Computed values

PET-MAD-S 1.6 (machine-learned potential) run on HfZrN₂ [P6̄m2, no. 187] finished: bulk modulus K = 224 GPa
PET-OMat-S (machine-learned potential) run on Ga2AlPN2 [I-4m2] finished: bulk modulus K = 128 GPa
DFT (PBEsol) run on greenockite (CdS) finished: bulk modulus K = 62 GPa [measured: bulk modulus = 62.6 GPa (wurtzite)]
DFT (PBE) run on cubic perovskite CsCaF₃ [Pm3̄m, no. 221] finished: bulk modulus K = 47 GPa [measured: bulk modulus = 50.9 GPa (from measured elastic constants)]
PET-OMAD-S (machine-learned potential) run on CdZnO₂ [P4̄m2, no. 115] finished: bulk modulus K = 122 GPa
DFT (PBE) run on KF [Fm3̄m, no. 225] finished: bulk modulus K = 30 GPa [measured: bulk modulus = 30.5 GPa]
SevenNet-0 (machine-learned potential) run on AuAg₂Sn [P3m1, no. 156] finished: bulk modulus K = 68 GPa
PET-OMAD-S (machine-learned potential) run on NaGe₂ [P3̄m1, no. 164] finished: bulk modulus K = 32 GPa
PET-OMAD-S (machine-learned potential) run on VGeSi [I4mm, no. 107] finished: bulk modulus K = 158 GPa
DFT (PBEsol) run on ZB GaAs, -3% biaxial strain in the (111) plane finished: bulk modulus K = 85 GPa [measured: unstrained GaAs (cubic, F-43m): bulk modulus = 75 GPa]
DFT (PBEsol) run on YPd2In [Fm-3m] finished: bulk modulus K = 119 GPa
PET-OMAD-S (machine-learned potential) run on zinc-blende ZnS [F-43m] finished: bulk modulus K = 76 GPa [measured: bulk modulus = 77.1 GPa (sphalerite, 298 K, adiabatic)]
DFT (PBEsol) run on zinc-blende InP [F-43m] finished: bulk modulus K = 67 GPa [measured: bulk modulus = 72.47 GPa]
DFT (PBEsol) run on fluorite-type PtGa₂ [Fm3̄m, no. 225] finished: bulk modulus K = 131 GPa
DFT (PBEsol) run on Mg₈Pb₃Ge [Pm3̄m, no. 221] finished: bulk modulus K = 42 GPa
SevenNet-l3i5 (machine-learned potential) run on SbAuPdSn [P3m1, no. 156] finished: bulk modulus K = 86 GPa
DFT (PBEsol) run on ScAlN₂ [R3m, no. 160] finished: bulk modulus K = 166 GPa
PET-OMat-S (machine-learned potential) run on Sb₂AlP₃ [I4̄m2, no. 119] finished: bulk modulus K = 53 GPa
DFT (r2SCAN) run on WMoCuAl₅ [P4/mmm, no. 123] finished: bulk modulus K = 163 GPa
PET-OMAD-S (machine-learned potential) run on rock-salt NaBr [Fm-3m], at 4 GPa finished: bulk modulus K = 38 GPa [measured: NaBr (Fm-3m) at ambient pressure: bulk modulus = 19.6 GPa (adiabatic)]
DFT (PBEsol) run on cubic perovskite BaSnO₃, at 5 GPa finished: bulk modulus K = 176 GPa [measured: BaSnO3 (cubic, Pm-3m) at ambient pressure: bulk modulus = 146 GPa (ceramic)]
DFT (PBEsol) run on Al₂PAs [P4̄m2, no. 115] finished: bulk modulus K = 79 GPa
DFT (PBEsol) run on Ba [Im3̄m, no. 229] finished: bulk modulus K = 9 GPa [measured: bulk modulus = 10.3 GPa (bcc, 298 K, annealed)]
DFT (LDA) run on Ga₂AlP₂As [I4̄m2, no. 119] finished: bulk modulus K = 86 GPa